Computed values

1. SrCuF3 (#10): HSE06+D3(BJ) calculated band gap 4.0 eV
2. Pb2ZrTiO6 (P4mm), -1% uniaxial strain along [001]: GGA-PBEsol calculated band gap 2.4 eV
3. Co5Pt2Cu (#156), +1.5% (0001) biaxial strain: r²SCAN calculated band gap 0.0 eV
4. NaCuSe (#129), +2.4% (110) biaxial strain: GGA-PBE calculated band gap 0.0 eV
5. β1-NiZn, [110] axis strained uniaxially by -1%: r²SCAN calculated band gap 0.0 eV
6. InGa5N6 (#156), -1.5% (0001) biaxial strain: HSE06@PBE calculated band gap 1.9 eV
7. WSTe (#160), +1% (0001) biaxial strain: GW (G0W0@PBE) calculated band gap 0.7 eV
8. wurtzite LiF (P63mc), +1% biaxial strain in the (11-20) plane: GW (G0W0@PBE) calculated band gap 12.0 eV [observed: unstrained LiF (NaCl structure, Fm-3m): band gap = 13.6 eV]
9. Ge2Sb2Te5 (Cm), -3% biaxial strain in the (001) plane, other dimensions held: GGA-PBEsol calculated band gap 0.0 eV [observed: unstrained Ge2Sb2Te5 (alloy, P-3m1): optical gap = 0.5 eV (optical absorption edge)]
10. K2MgGeO4 (F-43m): HSE06@PBE calculated band gap 4.0 eV
11. In3P2Sb (F222): HSE06+D3(BJ) calculated band gap 0.7 eV
12. ordered ZnS0.5Se0.5 (#115): GW (G0W0@PBE) calculated band gap 2.7 eV